Computed values

Crystal & Symmetry & Case & Functional & Calculated Eg (direct) [eV] & experiment \\
\hline
magnesium silicon arsenide (MgSiAs2) & Pna21 & - & DFT-PBEsol & 1.531 & MgSiAs2 (I-42d): optical gap = 1.83 eV (at an unstated temperature) \\
Hf8O13 & R-3 & -0.8% (10-10) biaxial strain & PBE0@PBE & 2.001 & - \\
CdS & P63mc & +1.5% biaxial strain in the (10-10) plane & DFT-PBEsol & 0.919 & unstrained CdS (sphalerite, F-43m): band gap = 2.42 eV (298 K) \\
Hf2GeO6 & P-3m1 & - & PBE0@PBE & 4.640 & - \\
Ba3SnS4 & Pm-3m & - & DFT-PBEsol & 0.927 & - \\
ScGaN2 & R-3m & -1.5% uniaxial strain along [0001] & DFT-PBEsol & 2.677 & - \\
B4N3As & P-6m2 & - & HSEsol & 0.408 & - \\
In3AlN4 & Cm & - & DFT-PBEsol & 0.387 & - \\
ScCu2InO4 & C2/m & -4.5% biaxial (010) strain at constant perpendicular cell length & LDA+U & 1.935 & - \\
HfS3 & P21/m & -3% uniaxial strain along [001], other dimensions held & DFT (LDA) & 0.989 & HfS3 (monoclinic ZrSe3-type, P21/m): smallest direct gap = 2.3 eV (nanostructure, UV-vis-NIR absorption) \\
WMo3S8 & Imm2 & +1% (010) biaxial strain & PBE+D3(BJ) & 1.421 & - \\
cubic pyrochlore calcium pyrotantalate & - & - & DFT-PBE & 2.312 & - \\
4H-SiC & P63mc & +3% biaxial strain in the (0001) plane & HSE06@PBE & 4.242 & unstrained SiC (cubic, F-43m): smallest direct gap = 6.0 eV (300 K) \\
Pd3P2S8 & P-3m1 & - & GLLB-SC & 2.675 & - \\
GeSi5 & C2/m & uniaxially strained by -0.5% along [001] & PBE0 & 2.083 & - \\
WMoSe4 & - & nanosheet, +2.25% in-plane uniaxial strain perpendicular to the shortest lattice vector, other dimensions fixed & DFT-PBE & 1.357 & - \\
silicon-I & - & - & HSE06@PBE & 3.293 & smallest direct gap = 3.4 eV (298 K, at Γ) \\
Cu2InAlO4 & P-3m1 & - & hybrid DFT (HSE06) & 2.800 & - \\
α-Sr3P2O8 & - & uniaxially strained by -1% along [11-20] & WC & 5.795 & - \\
Mo3WS5Se3 & P3m1 & - & optB88-vdW & 0.538 & - \\
KScSiO4 & P63 & - & hybrid DFT (HSE06) & 5.940 & - \\
WSe2 & - & sheet & hybrid DFT (HSE06) & 2.005 & - \\
InF3 & Pnma & - & DFT-PBEsol & 3.043 & InF3 (R-3c): band gap = 8.2 eV \\
CdS5 & Pmn21 & - & HSE06@PBE & 1.764 & - \\